DFT results

SbGaCl6 (space group C2, No. 5) by PET-MAD-S 1.6+D3(BJ) (machine-learned potential) => volume 26.2 Å³ per atom; vs observed: SbGaCl6 (P21/c): volume = 29.48 Å³/atom (diffraction)
Ti2Rh (space group I4/mmm) by HSE06 => volume 15.1 Å³ per atom
Ca8Te3SeF8 (space group C2/m, No. 12) by r²SCAN => volume 19.1 Å³ per atom
SrNiCuSi (space group P63mc, No. 186) by r²SCAN => volume 18.9 Å³ per atom
wurtzite zinc(II) sulfide by r2SCAN+D3(BJ) => volume 19.2 Å³ per atom; vs observed: volume = 19.81 Å³/atom (diffraction)
oxygen (O) (space group P42/mnm, No. 136) by PBEsol+D3 => volume 20.1 Å³ per atom
3R-molybdenum diselenide, ε_[0001] = -1%, uniaxial by rev-vdW-DF2 => volume 20.3 Å³ per atom
tricalcium tungstate (Ca3WO6) (space group P21/c, No. 14), at p = 1.5 GPa by r²SCAN => volume 12.8 Å³ per atom; vs observed: Ca3WO6 (P21/c) at ambient pressure: volume = 12.91 Å³/atom (diffraction)
TiWRu3Co3 (space group P-4m2, No. 115), (100) biaxial strain, ε = +2% by r²SCAN => volume 12.9 Å³ per atom
Pb3HgTe4 (space group P4/mmm, No. 123), at p = 4 GPa by PET-MAD-S 1.6 (machine-learned potential) => volume 30.9 Å³ per atom
Cs3SbBr6 (space group Fm-3m, No. 225) by r²SCAN => volume 46.7 Å³ per atom
UPd2Si2 (space group I4/mmm, No. 139) by r²SCAN => volume 17.2 Å³ per atom; vs observed: volume = 17.67 Å³/atom (diffraction)
Hf2Zr2Se7Te (space group Cm, No. 8), at p = 1.5 GPa by r2SCAN+D3(BJ) => volume 25.0 Å³ per atom
C8O4Te2 (space group Pnnm), +3% biaxial strain in the (001) plane by rVV10 => volume 16.7 Å³ per atom
HfFePb (space group Pnma, No. 62) by GGA-PBEsol => volume 18.2 Å³ per atom
Pt6Co5Si (space group Cmmm, No. 65) by GGA-PBEsol => volume 13.0 Å³ per atom